crystal; space group; system; method; remark; result; experiment
Nb3Rh; Fm-3m, #225; -; LDA; -; average volume per atom 16.0 A^3/atom; Nb3Rh (Pm-3n): volume 16.73 Å³/atom (diffraction)
MgCd2HgSe4; I-42m, #121; +2.4% biaxial strain in the (001) plane; LDA; -; "elastic strain energy 3.884 meV per atom; mean in-plane stress σ_∥ (positive = tensile) 0.974 GPa"; -
monoclinic nickel tungstate; -; +1% biaxial strain in the (001) plane; r2SCAN+rVV10; not the ground state; "largest on-site spin moment 1.677 μB; elastic strain energy 1.953 meV per atom; mean in-plane stress σ_∥ (positive = tensile) 2.953 GPa"; unstrained NiWO4 (P2/c): ordered moment 2.25 μB (single crystal, for Ni, single-crystal neutron diffraction)
cubic boron arsenide; -; -1% uniaxial strain along [001]; r²SCAN; without LO-TO splitting; highest Γ-point phonon frequency 704 cm-1; unstrained BAs (zinc blende, F-43m): highest zone-centre phonon 698 cm⁻¹ (single crystal, 294 K, Raman spectroscopy)
SnSi3Ge4; Pm, #6; -; GGA-PBEsol; -; E_f 0.05 eV per atom; -
Ti2AgAl3; P3m1; -; PET-OMat-S (machine-learned potential); -; B_0 92 GPa; -
W3Cr5; P4/mmm, #123; -; HSE; -; lowest zone-center optical phonon frequency (negative if imaginary) 72.06 cm-1; -
Cs2SrCl4; I4/mmm, #139; on the lattice of Cs2CaCl4; GGA-PBEsol; -; "lowest zone-center optical phonon frequency (negative if imaginary) 18.13 cm-1; ⟨ε_∞⟩ 2.690; isotropically averaged refractive index n(λ → ∞) 1.640; birefringence Δn (n_e − n_o) 0.012"; -
Ge5C; P2_1, #4; +1.5% uniaxial strain along [010]; r²SCAN; -; "unit-cell edge length a 5.583 angstrom; lattice parameter b 6.218 angstrom; c-axis lattice parameter 5.985 angstrom; theoretical density 5.999 g/cm3; average nearest-neighbor distance 2.188 angstrom; shortest center-to-vertex distance in the C coordination polyhedron 2.031 angstrom"; -
Zr6Al2GaN3; C2/m; -; HSE; -; computed band gap 0.00 eV; -
Ba6In2ON; Fm-3m, #225; -; r²SCAN; doubtful: the cell and its end members may not have kept one structure; enthalpy of mixing ΔH_mix from the Pm-3m end members Ba3InO and Ba3InN -23.96 meV per atom; -
AgPt2Zn; I-4m2, #119; on the lattice of RhPt2Zn; r²SCAN; -; "average nearest-neighbor distance 2.725 angstrom; average of the 12 shortest interatomic distances from the Ag site 2.734 angstrom"; -
LaLiSTe; R-3m, #166; +0.75% biaxial strain in the (10-10) plane; GGA-PBEsol; -; lowest zone-center optical phonon frequency (negative if imaginary) 51.29 cm-1; -
CaZnBr2; R-3m; -; PET-OMat-S (machine-learned potential); -; "elastic stiffness c44 0.32 GPa; Poisson's ratio (Hill) 0.270; isotropic aggregate V_P 1.696 km/s; S-wave velocity of the polycrystalline material 0.952 km/s; θ_D^el 91.88 K"; -
VNbGe4; C2/m, #12; -; BEEF-vdW; -; average volume per atom 15.8 A^3/atom; -
ZnInAl3; Cm, #8; -; r²SCAN; -; average volume per atom 19.2 A^3/atom; -
CdSiS3; R-3, #148; -; GGA-PBEsol; -; ε_s 19.0; -
Sc2GeSe; P63/mmc; -; r2SCAN+SOC; -; average volume per atom 21.1 A^3/atom; -
alpha-antimony telluride; -; +0.8% uniaxial strain along [1-100]; LDA; -; "elastic strain energy 0.336 meV per atom; uniaxial stress (tension positive) 0.435 GPa"; -
Ti4InSiC2; P-6m2, #187; -; HSE; doubtful: it includes the strain energy of another functional's geometry; E_f -0.86 eV per atom; -
TaTi2InB; P4/mmm, #123; -; r²SCAN; -; "average DOS within approximately ±0.2 eV of the Fermi level 0.635 states/eV per atom; Drude ħω_p (rms average over x, y and z) 2.944 eV; in-plane Drude plasma frequency 2.838 eV; unscreened plasma frequency along c 3.146 eV; (ρλ)_avg over directions 16.23 10⁻¹⁶ Ω m²; (ρλ)_ab 17.32 10⁻¹⁶ Ω m²"; -
Nb2Al; I4/mmm, #139; -; PBEsol+DMFT; -; computed band gap 0.00 eV; Nb2Al (P42/mnm): band gap 0 eV (a metal, no gap)
FrCsAgGaCl6; F-43m, #216; -; PBEsol+SOC; -; "Poisson's ratio (Hill) 0.340; isotropic aggregate V_P 3.252 km/s; S-wave velocity of the polycrystalline material 1.602 km/s; θ_D^el 180.0 K"; -
Ta3Mo; Cmmm, #65; -; r²SCAN; -; average volume per atom 17.3 A^3/atom; -
BaSr5SSe3Te2; Cm, #8; -; r²SCAN; -; lowest zone-center optical phonon frequency (negative if imaginary) 51.14 cm-1; -
TaPt; P4/mmm, #123; -; SevenNet-l3i5 (machine-learned potential); -; "G_Hill 44.90 GPa; Hill Young's modulus E_H 126.5 GPa; elastic stiffness c11 237.1 GPa; elastic stiffness c12 206.5 GPa; elastic stiffness c13 229.8 GPa; elastic stiffness c33 347.4 GPa"; -
B2 CoFe; Pm-3m, #221; -2.4% biaxial strain in the (110) plane; GGA-PBEsol; -; "average DOS within approximately ±0.2 eV of the Fermi level 0.813 states/eV per atom; average Fermi velocity 3.564 10⁵ m/s; spin polarization ratio near the Fermi energy -61.51 %; largest on-site spin moment 2.728 μB; elastic strain energy 19.52 meV per atom; mean in-plane stress σ_∥ (positive = tensile) -12.10 GPa"; unstrained CoFe (CuZn type, Pm-3m): ordered moment 3 μB (for Fe, ordered state)
hexagonal Ni3In; -; -0.8% uniaxial strain along [1-100]; r²SCAN; -; lowest zone-center optical phonon frequency (negative if imaginary) 85.16 cm-1; -
La2InCuSi2; P-6m2, #187; -; HSE; -; lowest zone-center optical phonon frequency (negative if imaginary) -108.1 cm-1; -
Sc2CrMn2Fe; C2/m, #12; -; vdW-DF-cx; doubtful; "average DOS within approximately ±0.2 eV of the Fermi level 0.995 states/eV per atom; spin polarization ratio near the Fermi energy -38.59 %; largest on-site spin moment 2.401 μB"; -
AlBN2; R3m, #160; at 5 GPa; r²SCAN; doubtful; c-axis lattice thermal conductivity at 300 K 39.10 W m-1 K-1; -
Zn2ZrTiO6; R3, #146; -; PBE0+SOC; -; B_0 200 GPa; -